crystal	space group	system	method	remark	result	measured
GaB3N2As2	Pmm2, no. 25	-	LDA	-	volume 13.2 Å³ per atom	-
ilmenite-type ZnSnO3	R-3, no. 148	-	HSE06	-	calculated smallest direct gap 3.296 eV	optical gap 3.7 eV (at an unstated temperature, by optical absorption)
zinc-blende ZnS	F-43m, no. 216	-	r2SCAN	doubtful: it includes the strain energy of another functional's geometry	energy relative to the P63mc structure -1.35 meV/atom	-
LiNbO3	C2/m, no. 12	ε_[010] = -1.6%, uniaxial	LDA	doubtful	hole mass (harmonic mean over directions) 1.384 m_e	-
ordered AlIn0.5Ga0.5O3	R3, no. 146	at 4 GPa	LAK	doubtful: the cell isn't fully relaxed	electron effective mass 0.32 electron masses	-
AgPd2FeO4	C2/m, no. 12	-	PBE	-	density of states within about 0.2 eV of the Fermi level 0.615 states/eV per atom; spin polarisation near the Fermi level -25.18 %; largest spin moment on one atom 1.830 μB	-
ordered MgS0.8Se0.2	Cm, no. 8	-	MACE-MPA-0 (machine-learned potential)	-	formation energy -1.38 eV per atom	-
TiCuAl2	P4/mmm, no. 123	-	SevenNet-0 (machine-learned potential)	-	formation energy -0.37 eV per atom	-
Sc3NTe3	P-62m	-	PBE	without LO-TO splitting	highest zone-center phonon 627 cm⁻¹	-
Ga3PAs2	I-4m2, no. 119	-	GW (G0W0@PBE)	-	calculated smallest direct gap 1.963 eV	-
YScB2O6	R-3, no. 148	(0001) in-plane biaxial strain of +2%	r2SCAN	-	hole mass (harmonic mean over directions) 1.759 m_e; energy relative to the unstrained cell 7.488 meV/atom; mean in-plane stress, positive in tension 5.976 GPa	-
TiO2	Fd-3m, no. 227	-	PBE	without LO-TO splitting	highest zone-center phonon 969 cm⁻¹	TiO2 (P42/mnm): highest zone-centre phonon 828 cm⁻¹ (300 K, polarised Raman)
ordered Zr0.5Ti0.5TaSi2	Pmmm, no. 47	-	revPBE	-	density of states within about 0.2 eV of the Fermi level 0.482 states/eV per atom	-
PdNiSi2	P4mm, no. 99	-	PET-OMat-S (machine-learned potential)	-	shear modulus (Hill average) 53.04 GPa; Young's modulus (Hill average) 143.3 GPa; elastic constant C11 176.1 GPa; elastic constant C12 156.3 GPa; elastic constant C13 122.9 GPa; elastic constant C33 300.9 GPa	-
Ba2SnO4	I4/mmm, no. 139	-	r2SCAN	doubtful: it includes the strain energy of another functional's geometry	formation energy -2.58 eV per atom	-
ordered In0.75Ga0.25As	P3m1, no. 156	-	PBEsol	-	volume 26.8 Å³ per atom	-
In2AlNP2	P3m1, no. 156	-	MACE-MPA-0 (machine-learned potential)	-	elastic constant C44 26.02 GPa	-
NbTa3O8	Immm	-	PET-OMat-S (machine-learned potential)	-	lowest optical phonon at the zone centre (negative if imaginary) -178.3 cm⁻¹	-
CaCd2ZnO4	P3m1, no. 156	-	MACE-MPA-0 (machine-learned potential)	-	elastic constant C44 20.49 GPa	-
Sc5InN6	P2/m	-	r2SCAN	-	transverse speed of sound in a polycrystal 5.432 km/s; elastic Debye temperature 789.8 K	-
CsRbBiTlCl6	F-43m, no. 216	-	rev-vdW-DF2	-	volume 37.3 Å³ per atom	-
fluoroperovskite CsCaF3	-	(001) in-plane biaxial strain of +3%	PBE	-	volume 20.1 Å³ per atom	-
Ta2O5	Pmmn, no. 59	-	PBE	-	lattice constant a 3.864 Å; lattice constant b 13.11 Å; lattice constant c 3.909 Å; density 7.414 g/cm³; mean distance to the nearest neighbour 1.912 Å; shortest distance from O to its first shell of neighbours 1.866 Å	Ta2O5 (orthorhombic): density 8.02 g/cm³ (theoretical density)
hexagonal diamond Si	-	-	PBEsol	-	volume 20.1 Å³ per atom	Si (Fd-3m): volume 20.02 Å³/atom (298 K, diffraction)